{"formula": "Sr2HfSnO6", "sg": "P4/mmm", "xc": "PBEsol", "mean atomic volume [A^3/atom]": 13.6}
{"formula": "NdFeO3", "sg": "Pm-3m, #221", "case": "under 20 GPa", "xc": "PBE", "remark": "not the ground state; doubtful", "density of states N(E) averaged over approximately EF ± 0.2 eV [states/eV per atom]": 1.533, "spin polarization P close to the Fermi level [%]": 89.66, "largest atomic spin magnetic moment [Bohr magnetons]": 3.091, "lab value": "NdFeO3 (orthorhombic perovskite, Pnma) at ambient pressure: ordered moment 4.57 μB (powder, for Fe, neutron diffraction)"}
{"formula": "Fe2PtPd", "sg": "Cmmm", "case": "at 6 GPa", "xc": "PBEsol", "lattice parameter along the a axis [Å]": 5.314, "b-axis lattice constant [Å]": 7.385, "unit cell dimension c [Å]": 2.656, "mass density [g/cm^3]": 13.17, "mean nearest-neighbour distance [Å]": 2.634, "shortest bond length from Fe to its first coordination sphere [Å]": 2.634}
{"formula": "CaEu2Zn8", "sg": "Immm, #71", "xc": "PBE+U", "mean atomic volume [A^3/atom]": 22.2}
{"formula": "Mo3O5Se4", "sg": "Amm2, #38", "xc": "rev-vdW-DF2", "E_form [eV atom⁻¹]": -1.12}
{"formula": "AlN", "sg": "Fm-3m", "xc": "r²SCAN", "calculated smallest valence-to-conduction band gap at the same k-point [eV]": 6.622, "lab value": "AlN (F-43m): smallest direct gap 5.93 eV (film, spectroscopic ellipsometry)"}
{"formula": "Ge2BiSb3Te8", "sg": "R3m, #160", "case": "(0001)-plane biaxial strain: -1%", "xc": "PBE", "lattice parameter along the a axis [Å]": 4.288, "unit cell dimension c [Å]": 81.26, "mass density [g/cm^3]": 6.700, "mean nearest-neighbour distance [Å]": 3.014, "shortest bond length from Bi to its first coordination sphere [Å]": 3.074, "longest Bi bond length in the first coordination shell [Å]": 3.351}
{"formula": "Na4Au2SbAs", "sg": "Amm2, #38", "case": "+1.5% equibiaxial strain in (100), other strain components zero", "xc": "PBE", "mean nearest-neighbour distance [Å]": 2.854, "shortest bond length from Au to its first coordination sphere [Å]": 2.532, "longest Au bond length in the first coordination shell [Å]": 2.991}
{"formula": "beta-Sn3N4", "xc": "r²SCAN", "remark": "doubtful: it includes the strain energy of another functional's geometry", "E_form [eV atom⁻¹]": 0.21}
{"formula": "orthorhombic Ca2Si", "sg": "Pnma", "case": "-3% uniaxial strain along [010]", "xc": "SevenNet-0+D3(BJ) (machine-learned potential)", "remark": "without LO-TO splitting", "top zone-centre optical mode [cm^-1]": 263}
{"formula": "NbW6", "sg": "C2/m, #12", "case": "(001)-plane biaxial strain: +2%", "xc": "PBE", "longest Nb bond length in the first coordination shell [Å]": 2.843, "relative change in the (001) interplanar spacing [%]": -1.580}
{"formula": "HfSi3O8", "sg": "P2", "xc": "HSEsol", "calculated smallest valence-to-conduction band gap at the same k-point [eV]": 6.579}